How well do first-principles methods describe ZnC6O3NH14Cl (P-1)?

### Volume
| source | value | notes |
|---|---|---|
| r2SCAN+rVV10 | 8.55 Å³/atom | calculated |
| measured | 8.90 Å³/atom | 150 K, diffraction |